Calculated properties

DFT (LDA) predicts that wurtzite ZnS (P63mc) (+3% uniaxial strain along [1-100]) has a computed band gap of 1.7 eV. Experimentally, unstrained ZnS (2H, P63mc) has a band gap of 3.91 eV (2 K, gap at Gamma).
MACE-MPA-0 (machine-learned potential) predicts that KCu2VSe4 (Ama2) (-3% biaxial strain in the (100) plane, other dimensions held) has an energy relative to the unstrained cell of 8.391 meV/atom and a mean in-plane stress, positive in tension of -1.863 GPa.
PBE+D3(BJ) gives W3SnS6Se2 (Pm) (+3% biaxial strain in the (001) plane) a volume of 20 Å³ per atom.
RPBE gives GeAl2SiO6 (P-6m2) (at 3 GPa) a density of states within about 0.2 eV of the Fermi level of 0.168 states/eV per atom.
PET-MAD-S 1.6 (machine-learned potential) predicts that Na2MgZnAs2 (P-4m2) has a lowest optical phonon at the zone centre (negative if imaginary) of 105.1 cm⁻¹.
optB88-vdW gives B2 YRh a volume of 20 Å³ per atom. As measured, YRh (Pm-3m) has a volume of 19.77 Å³/atom (diffraction).
PBE+D3(BJ) predicts that GeSSe (P63mc) (remark: without LO-TO splitting) has a highest zone-center phonon of 354 cm⁻¹.
PET-OMAD-S (machine-learned potential) predicts that W2CoB2 (Immm) (+0.5% uniaxial strain along [100]) has a volume of 10 Å³ per atom. Experimentally, unstrained W2CoB2 (Immm) has a volume of 10.26 Å³/atom (diffraction).
PET-OMat-S+D3(BJ) (machine-learned potential) predicts that In2GaSb3 (Cmc21) has a bulk modulus of 44 GPa.
SevenNet-l3i5 (machine-learned potential) gives Mo6NiTe8 (R-3) (remark: without LO-TO splitting) a highest zone-center phonon of 221 cm⁻¹.
DFT-PBEsol predicts that tetragonal PbTiO3 (P4mm) (remark: doubtful) has a lattice constant c of 4.263 Å. In experiments on it, a = 3.902, c = 4.143 Å (tetragonal perovskite).
DFT-r2SCAN gives Au2Ga2SeTe3 (Pmm2) (at 4.5 GPa) a volume of 22 Å³ per atom.
PET-OMat-S (machine-learned potential) gives yttrium orthoniobate (YNbO4) (Cmmm) a shear modulus (Hill average) of 70.13 GPa, a Young's modulus (Hill average) of 184.3 GPa, a Poisson's ratio (Hill average) of 0.314, a longitudinal speed of sound in a polycrystal of 7.209 km/s, a transverse speed of sound in a polycrystal of 3.752 km/s and an elastic Debye temperature of 523.0 K.
DFT-r2SCAN predicts that LiBiTi2O6 (R3) (-2% biaxial strain in the (0001) plane) has a strain normal to the (0001) plane of 1.113 %.
DFT-PBE predicts that a sheet of MoWSe4 has a formation energy of -0.6 eV per atom.
DFT-PBEsol gives TaW (Cmmm) (+2.4% biaxial strain in the (001) plane, other dimensions held) (remark: without LO-TO splitting) a highest zone-center phonon of 178 cm⁻¹.
DFT-PBEsol gives Cr3PbP (P-421m) (on the lattice of Cr3SnP) (remark: doubtful) a magnetic moment of 0.2 μB per atom.
DFT-PBE predicts that MgCdSn2O6 (Cm) (-3% uniaxial strain along [100]) (remark: doubtful) has a hole mass (harmonic mean over directions) of 5.342 m_e.
PET-OMat-S (machine-learned potential) gives Ta2W3NbC6 (Cm) a volume of 11 Å³ per atom.
rigid-ion Morse (force field) predicts that manganese metagermanate ilmenite has a volume of 11 Å³ per atom. Experiment gives MnGeO3 (Pbca) a volume of 12.07 Å³/atom (diffraction).
SevenNet-0 (machine-learned potential) predicts that VFe2Be (Fm-3m) has a formation energy of -0.3 eV per atom.
PET-OMat-S (machine-learned potential) predicts that K3Na3Cu6As4 (Cm) (-1.5% biaxial strain in the (001) plane) has a volume of 23 Å³ per atom.
DFT-r2SCAN gives TiNb5N6 (Cmmm) a volume of 11 Å³ per atom.
DFT (LDA) predicts that plumbous fluoride (PbF2) (Fm-3m) has a static dielectric constant of 23. As measured, PbF2 (Fm-3m) has a static permittivity of 29.3 (cubic).